Within hybrid DFT (HSE06), orthorhombic F5 Mg1 Sb1 (Pnma, No. 62) is found to have a formation energy of -2.87 eV per atom.

Within r2SCAN+rVV10, Co3Pd5 (P4/mmm) is found to have a formation energy of 0.00 eV per atom.

orthorhombic Co1 Sc1 Si1 (Pnma, No. 62) was studied in DFT (PBEsol), where its formation energy equals -0.91 eV per atom.

cubic B1 C7 Zr8 (Fm-3m, No. 225) was studied in DFT (r2SCAN), where its formation energy equals -0.92 eV per atom.

Experiment gives Lu1 Ni1 (Pnma) a formation enthalpy of -94.59 kJ/mol (powder, high-temperature direct synthesis calorimetry). orthorhombic Lu1 Ni1 (Pnma, No. 62) was studied in r2SCAN+rVV10, where its formation energy equals -0.45 eV per atom.

Within r2SCAN0, rhombohedral F6 Lu1 Na3 (R3, No. 146) is found to have a formation energy of -3.60 eV per atom.

monoclinic Bi1 Cr1 Mg1 O5 (P21/c, No. 14) was studied in r2SCAN+rVV10, where its formation energy equals -2.06 eV per atom.

orthorhombic Cu1 Hg2 In1 Te4 (Pmn21, No. 31) was studied in r2SCAN+rVV10, where its formation energy equals -0.24 eV per atom.

Within r2SCAN+rVV10, Zn3WN4 (Pmn21) is found to have a formation energy of -0.45 eV per atom.

Within DFT (r2SCAN), orthorhombic B16 Co5 (Pmma, No. 51) is found to have a formation energy of -0.11 eV per atom.

orthorhombic Cu16 O15 S1 Sr8 (Fmm2, No. 42) was studied in hybrid DFT (HSE06), where its formation energy equals -1.41 eV per atom.

Within DFT (PBEsol), MAX-phase Ti2GaC is found to have a formation energy of -0.82 eV per atom.

Experiment gives NbS2 (phase not stated) a formation enthalpy of -356 kJ/mol (298.15 K). Within r2SCAN+rVV10, 3R-NbS2 is found to have a formation energy of -1.22 eV per atom.

Within r2SCAN+rVV10, tetragonal In2 Sb4 Sn1 Zn1 (I-4, No. 82) is found to have a formation energy of -0.14 eV per atom.

Within DFT (r2SCAN), CaCdO2 (R-3m) is found to have a formation energy of -2.25 eV per atom.

triclinic Ba7 Cu4 La16 Mg1 O40 Pt4 (P1, No. 1) was studied in r2SCAN+U, where its formation energy equals -2.93 eV per atom.

Within DFT (r2SCAN), hexagonal Al1 C2 Ga1 Mo4 (P-6m2, No. 187) is found to have a formation energy of -0.15 eV per atom.

Within DFT (r2SCAN), hexagonal Ho1 In1 Pt1 (P-62m, No. 189) is found to have a formation energy of -1.14 eV per atom.

monoclinic Ba3 C5 F2 La2 O15 (C2/m, No. 12) was studied in DFT (r2SCAN), where its formation energy equals -2.68 eV per atom.

trigonal As2 Sr1 Zn2 (P-3m1, No. 164) was studied in hybrid DFT (HSE06), where its formation energy equals -0.79 eV per atom.

Hg15Cd17O32 (C2/m) (no spin) was studied in r2SCANh, where its formation energy equals -0.84 eV per atom.

C4H4N2S2 (P21/c) was studied in r2SCAN+rVV10, where its formation energy equals -0.04 eV per atom.

triclinic MgZnC8O8N12H20Cl4 (P-1, No. 2) was studied in HSE06+D3, where its formation energy equals -0.77 eV per atom.

tetragonal Bi7 Cr1 Ga16 S32 (I4, No. 79) was studied in DFT (r2SCAN), where its formation energy equals -0.72 eV per atom.